With HISS, we obtain for the As_{Si} defect in X1-Gd2SiO5 (1/4 substitution) a calculated largest energy gap near the Fermi level of 2.808 eV, a calculated HOMO-LUMO gap of 2.788 eV, a total magnetic moment per cell of 57 μ_B and a largest on-site spin moment of 6.952 μ_B. Experimentally, undoped Gd2SiO5 (P21/c) has a band gap of 5.95 eV. Calculations on BaAgAuS2 (C2/m) with DFT-HSE06 yield a calculated largest energy gap near the Fermi level of 1.593 eV and a calculated HOMO-LUMO gap of 1.593 eV. With DFT (LDA), we obtain for Ga4Al4Se7S (P3m1) a calculated largest energy gap near the Fermi level of 0.909 eV and a calculated HOMO-LUMO gap of 0.909 eV. Calculations on BaCa2ZnSe4 (Cmcm) with r2SCANh yield a calculated largest energy gap near the Fermi level of 2.722 eV and a calculated HOMO-LUMO gap of 2.722 eV. With DFT (LDA), we obtain for a vanadium dopant on an arsenic site (3-fold site) in As2Se3 (C2/m) (1/12 substitution) (remark: doubtful) a calculated largest energy gap near the Fermi level of 0.358 eV. In the lab, undoped As2Se3 (phase not stated) shows an optical gap of 1.78 eV (single crystal, 298 K, photon energy where absorption coefficient is 100 cm-1). Calculations on CsNaHgTe2 (I-4m2) with DD-RSH-CAM yield a calculated largest energy gap near the Fermi level of 1.473 eV and a calculated HOMO-LUMO gap of 1.473 eV. With DFT-HSE06, we obtain for the B_{Si} defect (site 2 of 3) in Si7CGe6 (R3) (1/14 substitution) a calculated largest energy gap near the Fermi level of 0.866 eV and a calculated HOMO-LUMO gap of 0.000 eV. Calculations on a neutral As vacancy (site 3 of 4) in InGa2As3 (P1) (36-atom cell) with DFT-HSE06 yield a calculated largest energy gap near the Fermi level of 0.674 eV and a calculated HOMO-LUMO gap of 0.000 eV. Calculations on the P_{O} defect (next to 1 Ti and 3 Zn) in Zn2TiO4 (P4322) (1/16 substitution) with DFT-PBEsol (remark: doubtful) yield a calculated largest energy gap near the Fermi level of 0.665 eV. In the lab, undoped Zn2TiO4 (cubic inverse spinel, Fd-3m) shows an optical gap of 3.56 eV (direct Tauc plot, phase assigned within multiphase powder, diffuse reflectance Tauc plot). With DFT-HSE06, we obtain for Pb substituting for Sn in ZnSnAsSb (Cc) (1 in 8) a calculated largest energy gap near the Fermi level of 0.299 eV and a calculated HOMO-LUMO gap of 0.299 eV. With DFT-HSE06, we obtain for TlGe3SbTe5 (Cm) a calculated largest energy gap near the Fermi level of 0.700 eV and a calculated HOMO-LUMO gap of 0.700 eV. Calculations on the Se_{S}⁰ defect in Sr3SSe2 (P-3m1) (24 atoms/cell) with DFT-HSE06 yield a calculated largest energy gap near the Fermi level of 3.107 eV and a calculated HOMO-LUMO gap of 3.107 eV. With r2SCAN-L, we obtain for the Bi_{Sn} defect in Sn2OFBr (C2/m) (1/12 substitution) a calculated largest energy gap near the Fermi level of 1.503 eV and a calculated HOMO-LUMO gap of 0.000 eV. With DFT-HSE06, we obtain for the Ru_{Rh} defect (site 1 of 2) in RhSi3As2 (P1) (1/6 substitution) a calculated largest energy gap near the Fermi level of 0.821 eV and a calculated HOMO-LUMO gap of 0.000 eV. Calculations on the Sb_{P} defect (site 4 of 4) in In2GaP3 (Pmm2) (1/12 substitution) with DSH yield a calculated largest energy gap near the Fermi level of 1.160 eV and a calculated HOMO-LUMO gap of 1.160 eV. Calculations on Nb substituting for Mo (site 1 of 3) in WMo3S6Te2 (Pm) (1 in 6) with DFT-HSE06 yield a calculated largest energy gap near the Fermi level of 0.666 eV and a calculated HOMO-LUMO gap of 0.000 eV.